Simulation summary

We ran GGA-PBEsol on Ta5Si (P2/m) and found that its electronic density of states near the Fermi level (within about 0.4 eV) is 0.813 states/eV per atom.

We ran r²SCAN on SrGaSi (P-6m2) and found that its electronic density of states near the Fermi level (within about 0.4 eV) is 0.330 states/eV per atom.

When FeCo3Al2 (P4/mmm) is calculated with r²SCAN, the electronic density of states near the Fermi level (within about 0.4 eV) is 0.281 states/eV per atom, the spin polarisation of the electronic states near the Fermi level is 16.27 % and the maximum spin magnetic moment on a single atom is 3.048 μB.

When ordered Sc2Hf0.5Ti0.5In3 (I4/mmm) is calculated with GGA-PBEsol (remark: doubtful: two programs disagree under PBEsol), the electronic density of states near the Fermi level (within about 0.4 eV) is 0.766 states/eV per atom.

We ran SCAN on Ti2NbAl9 (P-3m1) and found that its electronic density of states near the Fermi level (within about 0.4 eV) is 0.521 states/eV per atom.

We ran GGA-PBEsol on ScAgGa (Cmcm) and found that its electronic density of states near the Fermi level (within about 0.4 eV) is 0.674 states/eV per atom.

When NiPd3Si8 (Pm-3m) is calculated with OFR2 (remark: doubtful), the electronic density of states near the Fermi level (within about 0.4 eV) is 0.315 states/eV per atom and the NiSi2–PdSi2 mixing energy (Fm-3m endmembers as reference) is 9.345 meV/atom.

When LaNiN2 (P4/mmm) is calculated with HSE06, the electronic density of states near the Fermi level (within about 0.4 eV) is 0.623 states/eV per atom and the maximum phonon frequency at Γ (simulation cell) is 679.6 1/cm.

We ran MS-PBEl on VMo (Pm-3m) and found that its electronic density of states near the Fermi level (within about 0.4 eV) is 0.846 states/eV per atom and its enthalpy of mixing ΔH_mix with respect to pure Im-3m molybdenum and Im-3m vanadium is -146.9 meV/atom.

We ran r²SCAN on TiAlCo2 (P4/mmm) and found that its electronic density of states near the Fermi level (within about 0.4 eV) is 0.319 states/eV per atom, its spin polarisation of the electronic states near the Fermi level is 84.50 %, its maximum phonon frequency at Γ (simulation cell) is 364.8 1/cm and its maximum spin magnetic moment on a single atom is 0.884 μB. Experiment gives TiAlCo2 (Fm-3m) an ordered moment of 0.35 μB (for Co).

When CrCo3 (Pm-3m) (constrained to the CrPd3 lattice) is calculated with OFR2, the electronic density of states near the Fermi level (within about 0.4 eV) is 1.134 states/eV per atom, the spin polarisation of the electronic states near the Fermi level is -25.28 % and the maximum spin magnetic moment on a single atom is 3.417 μB.

When MnRu2Ga (R-3m) is calculated with vdW-DF2, the electronic density of states near the Fermi level (within about 0.4 eV) is 0.477 states/eV per atom and the maximum spin magnetic moment on a single atom is 2.607 μB.

When LaYNi8Ge2 (Immm) is calculated with r²SCAN, the electronic density of states near the Fermi level (within about 0.4 eV) is 0.634 states/eV per atom, the maximum phonon frequency at Γ (simulation cell) is 297.4 1/cm and the LaNi4Ge–YNi4Ge mixing energy (Cmmm endmembers as reference) is 1.135 meV/atom.

We ran rev-vdW-DF2 on Zr3TaV4Ge4 (I4mm) and found that its electronic density of states near the Fermi level (within about 0.4 eV) is 0.497 states/eV per atom.

When WNi3Mg2 (P4/mmm) is calculated with r2SCAN+rVV10, the electronic density of states near the Fermi level (within about 0.4 eV) is 0.534 states/eV per atom.

We ran r²SCAN on AgCuSn (Pmc21) and found that its electronic density of states near the Fermi level (within about 0.4 eV) is 0.315 states/eV per atom, its orientationally averaged unscreened plasma frequency is 6.378 eV and its orientation-averaged ρλ product is 12.12 10⁻¹⁶ Ω m².